tetragonal SiS2 [I-42d] was studied in PBEsol (remark: without LO-TO splitting), where its highest Γ-point phonon frequency equals 540 cm⁻¹. Experimentally, SiS2 (bulk chain structure of edge-sharing tetrahedra, Ibam) has a highest zone-centre phonon of 630 cm⁻¹ (Raman).